First-principles data

r2SCAN run on cubic magnesium manganese nitride MgMn₃N in No. 221 finished: mass density = 5.20 g/cm^3, energy relative to competing phases = 132 meV/atom, cohesive energy Ec = 3.52 eV/atom, total DOS at the Fermi energy = 0.58 per eV per atom
PBE run on tetragonal sodium iron sulfide NaFeS₂ in No. 122 finished: cell volume per atom = 23.0 A^3/atom [observed: NaFeS2 (I222): volume = 22.84 Å³/atom (diffraction)]